Calculated properties

## Ti3TaNb2W3Al3 [Cmm2, orthorhombic]
TM results
remark: doubtful: it includes the strain energy of another functional's geometry
E_f: -0.23 eV/atom

## MgTiAg4 [Cmmm]
HSE06 results
electronic density of states near the Fermi level (within about 0.4 eV): 0.350 states/eV per atom

## Ca3Mg3Zn2 [P-62m, hexagonal]
N12-SX results
computed band gap: 0.00 eV

## Be2Zn3S4Se [I-4m2]
PBEsol results
atomic volume: 17.7 Å^3/atom

## CsRb2MgCl5 [Immm, orthorhombic]
r²SCAN results
low-frequency dielectric constant: 6.0

## Rb2AuCuS2 [C2/m, monoclinic]
r²SCAN results
effective mass of electrons: 0.38 m₀

## Ag2AcLaSe4 [P2/m, monoclinic]
r²SCAN+SOC results
atomic volume: 26.9 Å^3/atom

## LiBiSSe [R3m]
PBEsol results
lowest optical phonon frequency at Γ (imaginary shown as negative): 77.05 cm-1

## TaPt [Cmcm, orthorhombic], -1.5% isotropic strain within the (010) plane
r²SCAN+SOC results
electronic density of states near the Fermi level (within about 0.2 eV): 0.784 states/eV per atom
⟨vF⟩: 3.481 10⁵ m/s
energy relative to the unstrained structure: 10.26 meV per atom
direction-averaged in-plane stress σip (positive for tension): -6.452 GPa

## Nb4AlC2As [P-6m2, hexagonal]
MACE-MPA-0 (machine-learned potential) results
E_f: -0.59 eV/atom

## ScGaAl2N4 [R3m], +0.75% biaxial strain in the (0001) plane
PET-OMAD-S+D3(BJ) (machine-learned potential) results
atomic volume: 11.5 Å^3/atom

## CsNaSe [P4/nmm, tetragonal]
r²SCAN results
lattice parameter a: 4.990 Å
cell parameter along the c axis: 8.125 Å
density: 3.856 g/cm^3
mean NN distance: 3.206 Å
average bond length from Na to its 4 closest atoms: 2.952 Å
measured: a = 4.99, c = 8.087 Å (diffraction)